Hf2TiCN2 [P-3m1], neutral Ti vacancy, 24-atom cell; GGA-PBEsol; DOS within ~0.4 eV of E_F 0.209 states/eV per atom
intermetallic La3Pd4Zn4 [C2/m, no. 12], zinc-site gallium (Ga_{Zn}), on 1 of 12 sublattice sites; r²SCAN+D3(BJ)-ATM; DOS within ~0.4 eV of E_F 0.520 states/eV per atom
C3 S1 Ti4 [P63/mmc, no. 194], carbon-site nitrogen (N_{C}) (site 2 of 2), 5.56% N doping; HSE06 hybrid DFT; DOS within ~0.4 eV of E_F 0.243 states/eV per atom
scandium selenide Sc3Se [P1, no. 1], neutral interstitial carbon (C_{i}), supercell of 32 atoms; DFT-LDA; DOS within ~0.4 eV of E_F 1.129 states/eV per atom
D03 Fe3Ga; BLYP; DOS within ~0.4 eV of E_F 1.018 states/eV per atom; spin polarisation in the vicinity of the Fermi level -38.31 %; largest atomic spin magnetic moment 2.378 Bohr magnetons; vs observed: ordered moment 2.5 μB (for Fe)
intermetallic YPd4Al3 [R-3m, no. 166]; GGA-PBEsol; DOS within ~0.4 eV of E_F 0.416 states/eV per atom
Na2MnTiS4 [P2/m], Cu substituting for Mn, 1 in 4; GGA-PBEsol; DOS within ~0.4 eV of E_F 0.405 states/eV per atom; spin polarisation in the vicinity of the Fermi level 8.71 %; total magnetic moment per cell 4.507 Bohr magnetons; largest atomic spin magnetic moment 3.783 Bohr magnetons
barium lanthanum titanium oxide BaLaTi2O6 [P4/mmm, no. 123]; r2SCAN meta-GGA; DOS within ~0.4 eV of E_F 0.278 states/eV per atom